According to DFT (PBEsol), La2Nb2O7 (space group C2/m) has a formation energy from the elements of -3.0 eV per atom.

According to PBE+U, Ag2CrO3 (space group Pnna) has an a of 5.758 angstrom, a length of lattice vector b of 5.933 angstrom and a lattice constant c of 8.876 angstrom.

At the DFT-LDA level, orthorhombic BaGa2Se4 (space group Cccm, no. 66) (biaxially strained by +1.5% in the (010) plane) shows a calculated energy band gap of 1.7 eV.

At the TASK level, tetragonal MnFe2Sn (space group P4/mmm, no. 123) (cell parameters taken from MnFe2Al) shows a density of electronic states g(E) within roughly 0.4 eV on either side of the Fermi level of 0.729 states/eV per atom, a spin polarisation in the vicinity of the Fermi level of -28.03 % and a max. atomic spin moment ms of 3.555 μB.

At the HSE06 hybrid DFT level, tetragonal Fe2PtAlC (space group P4/mmm, no. 123) (cell parameters taken from Fe2NiAlC) shows a calculated energy band gap of 0.0 eV.

According to BLYP, monoclinic Ga2Te5 (digallium pentatelluride) (space group C2/m, no. 12) (remark: doubtful: it includes the strain energy of another functional's geometry) has a formation energy from the elements of 0.0 eV per atom.

At the DFT (PBEsol) level, triclinic YSeO3F (space group P-1, no. 2) shows a formation energy from the elements of -2.4 eV per atom.

According to MACE-MPA-0 (machine-learned potential), tetragonal RhCo3Ni2Ga6 (space group I4/mmm, no. 139) has a lowest optical phonon frequency at Γ (imaginary shown as negative) of 94.11 cm⁻¹.

At the r2SCAN-L level, tetragonal GeTe2 (germanium ditelluride) (space group P41212, no. 92) shows a hole effective mass (harmonic mean over directions) of 0.418 mₑ.

According to r2SCAN meta-GGA, tetragonal FeCo2Sn (space group P4/mmm, no. 123) has a formation energy from the elements of 0.0 eV per atom.

According to WC, tetragonal YMn2Sn2 (space group I4/mmm, no. 139) (remark: not the ground state; doubtful: it includes the strain energy of another functional's geometry) has a formation energy from the elements of -0.1 eV per atom.

At the HSE06 hybrid DFT level, orthorhombic Hf4NbMoN6 (space group Amm2, no. 38) shows a density of electronic states g(E) within roughly 0.4 eV on either side of the Fermi level of 0.201 states/eV per atom.

According to DFT (PBEsol), triclinic magnesium pyrovanadate (biaxially strained by +1.5% in the (001) plane) has a volume of 12 Å³ per atom. In the lab, unstrained Mg2V2O7 (P-1) shows a volume of 12.13 Å³/atom (diffraction).

At the vdW-DF-C09 level, cubic Ag7In (space group Fm-3m, no. 225) (remark: without LO-TO splitting) shows a highest Γ-point phonon frequency of 189 cm⁻¹.

According to vdW-DF-cx, V5AgC2 (space group Immm) has a density of electronic states g(E) within roughly 0.2 eV on either side of the Fermi level of 0.664 states/eV per atom.

According to AM05, orthorhombic NbAu3 (space group Pmmn, no. 59) has a density of electronic states g(E) within roughly 0.2 eV on either side of the Fermi level of 0.389 states/eV per atom.

According to HSE06 hybrid DFT, 2H-tungsten diselenide (shear strain of +1.12% between the [11-20] and [1-100] directions) has a calculated energy band gap of 1.5 eV. As measured, unstrained WSe2 (2H, P63/mmc) has a band gap of 1.3 eV (time-resolved ARPES).

At the vdW-DF level, cubic MgNbRuAl (space group F-43m, no. 216) shows a formation energy from the elements of -0.3 eV per atom.

At the DFT (PBEsol) level, hexagonal SmCo3B2 (space group P6/mmm, no. 191) (-3.6% strain along [0001], no Poisson relaxation) shows a density of electronic states g(E) within roughly 0.2 eV on either side of the Fermi level of 1.870 states/eV per atom, a spin polarisation in the vicinity of the Fermi level of 69.66 %, a max. atomic spin moment ms of 5.284 μB, an energy relative to the unstrained structure of 11.86 meV per atom and a uniaxial normal stress (compression negative) of -10.06 GPa.

According to DFT (PBEsol), monoclinic Ta2RhTe6 (space group C2/m, no. 12) has a density of electronic states g(E) within roughly 0.2 eV on either side of the Fermi level of 0.539 states/eV per atom.

At the DFT (PBEsol) level, Ir2PtNi (space group I-4m2) shows an average vF of 3.449 10⁵ m/s.

At the HLE17 level, orthorhombic SbNO (space group I212121, no. 24) (-4.5% strain along [001], no Poisson relaxation) shows a hole effective mass (harmonic mean over directions) of 4.068 mₑ.

According to DFT (PBEsol), La2O3 (space group Pnma) has a volume of 15 Å³ per atom. Measurements on La2O3 (Ia-3) find a volume of 18.62 Å³/atom (diffraction).

According to vdW-DF3-opt1, Zr3Rh2Ga4 (space group P-6) has a volume of 17 Å³ per atom.

According to DFT (PBEsol), 3R-silver aluminate has a strong optical absorption onset E_onset at 10 μm⁻¹ of 2.874 eV, a spectral reflectance at 589 nm of 21.64 %, a refractive index at 589 nm of 2.740, a k (589 nm) of 0.000, a refractive index at 193 nm of 0.932 and a k (193 nm) of 0.853.

At the DFT (PBEsol) level, rhombohedral Rb2Au6SnGe (space group R3m, no. 160) shows a volume of 26 Å³ per atom.

According to DFT (PBEsol), tetragonal Nb2V2Si4As3P (space group I4mm, no. 107) has a lowest optical phonon frequency at Γ (imaginary shown as negative) of 116.5 cm⁻¹.

At the DFT-LDA level, tetragonal CaCoNiSn2 (space group I-4m2, no. 119) shows a density of electronic states g(E) within roughly 0.2 eV on either side of the Fermi level of 0.777 states/eV per atom, a spin polarisation in the vicinity of the Fermi level of -7.55 %, a Voigt–Reuss–Hill shear modulus of 18.71 GPa, a Young's modulus (Voigt–Reuss–Hill average) of 52.41 GPa, an elastic stiffness constant C11 of 115.7 GPa and an elastic stiffness constant C12 of 55.52 GPa.

According to optPBE-vdW, WIn2OF5 (space group I4mm) has a volume of 19 Å³ per atom.

At the sX-LDA level, tetragonal PdFeCl4 (space group I-4, no. 82) (uudd state) (remark: doubtful) shows an energy relative to the FM-initialized state of 367.9 meV per Fe atom.

According to HSE06 hybrid DFT, orthorhombic Fe5Sn2Si (space group Cmmm, no. 65) (-1.5% [010] uniaxial strain) (remark: not the ground state; doubtful: the run may have ended in a false, metastable or unconverged electronic or spin state) has a density of electronic states g(E) within roughly 0.4 eV on either side of the Fermi level of 0.372 states/eV per atom, a spin polarisation in the vicinity of the Fermi level of -36.15 % and a max. atomic spin moment ms of 3.072 μB.

According to PBEsol+DMFT, monoclinic TaMnSe5 (space group P21/m, no. 11) (+1.5% [010] uniaxial strain) (remark: not the ground state) has a largest long-lived d-shell local moment in the paramagnetic state of 3.690 μB and a max. instantaneous d moment of 3.841 μB.